GFN1-xTB (tight binding) gives ZrTi3O8 [C2/m] (at 3 GPa) a V/N of 9.6 Å³/atom.
r2SCAN meta-GGA predicts that CdZn3O4 [R3m] has an effective mass of electrons of 0.13 mₑ.
DFT-LDA gives B2 ScAl [#221] ((001) biaxial strain, ε = -1.5%) (remark: doubtful: differences from other cells or methods may come from unequal k-meshes, smearings or other settings) a lowest zone-center optical phonon frequency (negative if imaginary) of 298.1 cm-1.
SCAN gives HfSi2 (hafnium silicide) [#191] a V/N of 15.9 Å³/atom. Measurements on HfSi2 (Cmcm) find a volume of 16.23 Å³/atom (diffraction).
r2SCAN meta-GGA gives Ta2O5 (tantalum oxide) [#139] (at a pressure of 10 GPa) a calculated band-gap energy of 2.33 eV. When Ta2O5 (phase not stated) at ambient pressure is measured, the band gap is 4.2 eV (300 K).
WC gives a freestanding sheet of SnSeTe (keeping the MoSeTe lattice) (remark: doubtful) a density of states within about 0.2 eV of the Fermi energy of 0.475 states/eV per atom.
DFT (PBEsol) gives ZrTi3Si4 [Pmm2] a density of states within about 0.2 eV of the Fermi energy of 0.455 states/eV per atom.
HSE06 hybrid DFT predicts that Cs2AgAlF6 [Fm-3m] has a calculated band-gap energy of 5.65 eV.
r2SCAN+rVV10 predicts that MgSnS2 (magnesium tin sulfide) [#129] (at a pressure of 2 GPa) has a unit-cell parameter a of 4.870 angstrom, a c-axis lattice parameter of 7.995 angstrom, a crystallographic density Dx of 3.628 g/cm3, an average nearest-neighbor distance ⟨dNN⟩ of 2.567 angstrom, a minimum distance from Mg to its nearest neighbors of 2.442 angstrom and a largest Mg–ligand distance in the first coordination shell of 2.442 angstrom.
DFT (PBE) gives YTaO4 (yttrium tantalum oxide) [#115] a calculated minimum direct band gap of 2.952 eV. Measurements on YTaO4 (C2/c) find a band gap of 5.0 eV (transmittance).
Stillinger-Weber (force field) predicts that a freestanding sheet of ordered W0.5Mo0.5S2 (in-plane εxx = εyy = +2%) has an energy relative to the unstrained structure of 9.679 meV atom⁻¹ and a mean in-plane stress (σxx + σyy)/2 (negative in compression) of 2.618 N/m.
DFT-LDA predicts that Pd2GaSb [Pmn21] (on the lattice of Ni2GaSb) has a density of states within about 0.2 eV of the Fermi energy of 0.217 states/eV per atom.